C4H10N8NiS2 (C2/c): calculated and measured properties

### Volume
| source | value | notes |
|---|---|---|
| r2SCAN+rVV10 | 9.49 Å³/atom | calculated |
| expt. | 9.91 Å³/atom | 295 K, diffraction |